r²SCAN gives Al$_3$NP$_2$ in #115 a mean atomic volume of 16.5 A^3/atom.

r²SCAN predicts that W$_2$IrNi in #47 has a mean atomic volume of 14.1 A^3/atom.

r²SCAN gives ordered ZnS$_{0.5}$Se$_{0.5}$ in #122 a mean atomic volume of 21.1 A^3/atom.

r²SCAN gives Cd5STe4 in I-4 a mean atomic volume of 33.0 A^3/atom.

LDA predicts that BiGaF$_6$ in #148 (under biaxial strain of +0.5% in the (11$\bar{2}$0) plane) has a mean atomic volume of 13.4 A^3/atom.

r²SCAN predicts that BaZrAg in #129 has a mean atomic volume of 31.0 A^3/atom.

MACE-MPA-0 (machine-learned potential) predicts that RhZn$_2$Al$_6$ in #189 has a mean atomic volume of 15.5 A^3/atom.

r²SCAN+D3(BJ) predicts that ZnSbS$_3$ in #12 has a mean atomic volume of 23.1 A^3/atom.

Experimentally, NiB (Cmcm) has a volume of 8.02 Å³/atom (diffraction). r²SCAN predicts that nickel monoboride in #194 has a mean atomic volume of 8.4 A^3/atom.

EAM (force field) gives Ti2WCu in P4/mmm (remark: doubtful: it relaxed to a cell whose proportions differ from the given one's by over 8%) a mean atomic volume of 15.8 A^3/atom.

SCAN+rVV10 gives ordered Cd$_{0.5}$Hg$_{0.5}$Se$_{0.5}$Te$_{0.5}$ in #156 a mean atomic volume of 31.4 A^3/atom.

BLYP gives HfTiO4 in P-421m a mean atomic volume of 12.0 A^3/atom.

rev-vdW-DF2 predicts that InAl$_2$N$_3$ in #164 has a mean atomic volume of 9.8 A^3/atom.

LDA predicts that MgCa$_2$F$_6$ in #162 (+1.5% strain applied along the [0001] axis) has a mean atomic volume of 12.7 A^3/atom.

PBEsol gives Na$_4$AuI$_2$Cl in #10 a mean atomic volume of 28.4 A^3/atom.

HSE12 predicts that CsLi2Sb in R-3m has a mean atomic volume of 32.1 A^3/atom.

r²SCAN predicts that RbLiGeF6 in P312 has a mean atomic volume of 15.4 A^3/atom.

r²SCAN+rVV10 gives ZrVNi$_2$Ge$_4$ in #99 a mean atomic volume of 14.8 A^3/atom.

LDA predicts that SnSb$_2$S$_2$Te$_2$ in #160 has a mean atomic volume of 26.5 A^3/atom.

r²SCAN predicts that ordered Mg$_{0.5}$Zn$_{0.5}$S in #122 (+1% strain applied along the [110] axis) has a mean atomic volume of 21.2 A^3/atom.

MS2 predicts that MgSc$_2$Se in #166 has a mean atomic volume of 23.0 A^3/atom.

HSE06 gives ZrIrGe in P-6m2 a mean atomic volume of 16.5 A^3/atom.

PBEsol gives LiTlO2 in P3m1 a mean atomic volume of 12.9 A^3/atom.

HSE06 gives Ti$_2$Cr in #63 (under biaxial strain of -1.5% in the (001) plane) a mean atomic volume of 14.8 A^3/atom.